Calculated properties

Crystal & Space group & System & experiment & Functional & Remark & Result \\
\hline
ordered Na$_{2}$S$_{0.5}$Se$_{0.5}$ (101) surface & No. 123 & 11.5 Å film & - & DFT (PBEsol) & - & ionization potential 4.02 eV \\
chalcopyrite CdGeAs$_{2}$ (110) surface & No. 122 & 16.8 Å film & - & DFT-LDA & - & ionization potential 5.00 eV \\
Ag$_{3}$Bi & No. 221 & cadmium substituting for bismuth, 1 in 8 & - & TPSS & doubtful & density of states within about 0.4 eV of the Fermi level 0.254 states/eV per atom \\
CuAl$_{2}$O$_{4}$ spinel & - & - & volume 9.33 Å³/atom (diffraction) & SevenNet-0 (machine-learned potential) & - & volume 9.7 Å³ per atom \\
CaZrSi$_{2}$ & No. 38 & - & - & MACE-MPA-0 (machine-learned potential) & - & volume 19.9 Å³ per atom \\
zincblende AlN & - & - & AlN (hexagonal, P63mc): formation enthalpy -318 kJ/mol (298 K) & DFT-LDA & doubtful: it includes the strain energy of another functional's geometry & formation energy -1.71 eV per atom \\
Mn$_{2}$Co$_{2}$Al$_{3}$In & No. 69 & - & - & DFT (PBEsol) & - & net magnetic moment 0.38 μB per atom \\
GaAl$_{2}$PAs$_{2}$ (11$\bar{2}$0) surface & No. 156 & 4.0 Å film & - & PBE0@PBE & - & ionization potential 6.38 eV \\
MoPt2-type VPt$_{2}$ (010) surface & No. 71 & 5.7 Å film & - & DFT (PBE) & - & density of states within about 0.2 eV of the Fermi level 1.395 states/eV per atom \\
Ge$_{3}$C & No. 156 & bismuth substituting for germanium (site 6 of 6), 1 in 24 & - & r2SCAN meta-GGA & doubtful: it includes the strain energy of another functional's geometry & substitution energy 2.33 eV \\
Zr$_{2}$PtZn & No. 99 & - & - & DFT (PBE) & - & density of states within about 0.4 eV of the Fermi level 0.580 states/eV per atom \\
SnGeSeTe (010) surface & No. 8 & 10.4 Å film & - & HSE06 hybrid DFT & - & calculated smallest direct gap 0.924 eV \\
SrCa6Pb & P4/mmm & neutral Pb vacancy, 32-atom cell, from the pure elements & - & DFT (PBE) & doubtful: it includes the strain energy of another functional's geometry & formation energy 2.58 eV \\
ordered In$_{0.5}$Ga$_{0.5}$S & - & sheet & - & PBE+D3 & doubtful & ionization potential 6.56 eV \\
Li$_{2}$NbBiO$_{6}$ & No. 146 & neutral lithium monovacancy (site 2 of 2), 40-atom cell, from the pure elements & - & vdW-DF & doubtful: it includes the strain energy of another functional's geometry & formation energy 5.71 eV \\
Cd$_{2}$YBiO$_{4}$Br$_{2}$ & No. 6 & sulfur substituting for bromine (2-fold site), 12.5% S & - & DFT (PBEsol) & - & net spin moment of the cell 1 μB; largest spin moment on one atom 0.373 μB \\
SnSi5 & P3m1 & - & - & MACE-MPA-0 (machine-learned potential) & - & volume 22.8 Å³ per atom \\
MgTe & F-43m & - & band gap 3.6 eV & HSE06@PBE & - & calculated smallest direct gap 3.104 eV \\
NiMoP$_{2}$ & No. 194 & neutral nickel-on-molybdenum antisite, 32-atom cell & - & DFT (PBEsol) & - & mean outward shift of the defect site's first shell of neighbours -0.054 Å; largest shift of a host atom 0.068 Å \\
TiO$_{2}$ (001) surface & No. 62 & 9.0 Å film & bulk TiO2 (phase not stated): band gap 3.3 eV & r2SCAN meta-GGA & - & calculated band gap 3.00 eV \\
Al$_{3}$InP$_{2}$Sb$_{2}$ (010) surface & No. 8 & 6.3 Å film & - & r2SCAN meta-GGA & - & ionization potential 5.42 eV \\
ordered PbSe$_{0.25}$S$_{0.75}$ & No. 221 & - & - & r2SCAN meta-GGA & - & calculated band gap 0.62 eV \\
zincblende InSb (110) surface & No. 216 & 11.5 Å film & electron affinity 4.59 eV (single crystal, (110) face, photoelectric threshold minus gap) & vdW-DF-C09 & - & electron affinity 3.88 eV \\
PdNi$_{2}$ & No. 164 & - & - & WC & - & density of states within about 0.4 eV of the Fermi level 1.462 states/eV per atom; spin polarisation near the Fermi level -66.15 %; largest spin moment on one atom 0.738 μB \\